First-principles data

## orthorhombic WTi3Si8 (space group Amm2, no. 38), uniaxial [100] strain of -1%
GGA-PBE results
volume: 14.3 Å³/atom

## rhombohedral Sb2SSeTe (space group R3m, no. 160)
PBE+D3(BJ) results
shear modulus (Hill average): 25.71 GPa
Young's modulus (Hill average): 63.83 GPa
elastic constant C11: 94.58 GPa
elastic constant C12: 24.17 GPa
elastic constant C13: 25.58 GPa
elastic constant C33: 48.02 GPa

## rhombohedral ordered AgTa0.5Nb0.5O3 (space group R3, no. 146)
MACE-MPA-0 (machine-learned potential) results
bulk modulus: 123 GPa

## wurtzite InP
GGA-PBE results
calculated smallest direct gap: 0.723 eV
measured: InP (P63mc): band gap 1.42 eV (nanostructure, 300 K, photoluminescence)

## Sr5Sb3O12 (space group P-1)
MACE-MPA-0 (machine-learned potential) results
remark: without LO-TO splitting
top optical phonon: 710 cm-1

## MnFePtNi (space group Pmm2), -1% biaxial strain in the (001) plane
MACE-MPA-0 (machine-learned potential) results
energy relative to the unstrained cell: 2.960 meV/atom
mean in-plane stress, positive in tension: -3.605 GPa

## orthorhombic GaIn2P3 (space group Imm2, no. 44), uniaxial strain ∥ [001]: -2.4%, transverse dimensions constant
PET-OMat-S (machine-learned potential) results
lowest optical phonon at the zone centre (negative if imaginary): 65.01 cm⁻¹

## B3 AlAs, under biaxial strain of -3% in the (001) plane, other dimensions fixed
GW (G0W0 from LDA) results
calculated band gap: 1.73 eV
measured: unstrained AlAs (zinc blende, F-43m): band gap 2.2 eV (300 K)

## monoclinic GaCr2As (space group P21, no. 4), applied [100]–[010] shear of +6.75%
PET-OMat-S (machine-learned potential) results
energy relative to the unstrained cell: 15.97 meV/atom
shear stress: 5.144 GPa

## rhombohedral ordered Sn0.2Ge0.8S0.2Te0.8 (space group R3m, no. 160)
MS2 results
remark: doubtful: it includes the strain energy of another functional's geometry
energy of formation: -0.11 eV/atom

## orthorhombic BAs (space group Fmm2, no. 42)
LDA results
calculated band gap: 0.00 eV
measured: BAs (zincblende, F-43m): band gap 1.83 eV (single crystal, UV-Vis transmission)

## tetragonal AgI (space group P4/nmm), +3% biaxial strain in the (001) plane
r2SCAN+D3(BJ) results
remark: without LO-TO splitting
top optical phonon: 116 cm-1
measured: AgI (P63mc): highest zone-centre phonon 112 cm⁻¹ (nanostructure, Raman scattering)